Calculated properties

| crystal | symmetry | method | volume [Å³ per atom] | observed |
|---|---|---|---|---|
| Sr$_{2}$CuO$_{2}$Br | R-3m | r2SCAN | 22.3 | volume = 22.21 Å³/atom (diffraction) |
| SnNOF$_{5}$ | Cc | r2SCAN+rVV10 | 14.6 | - |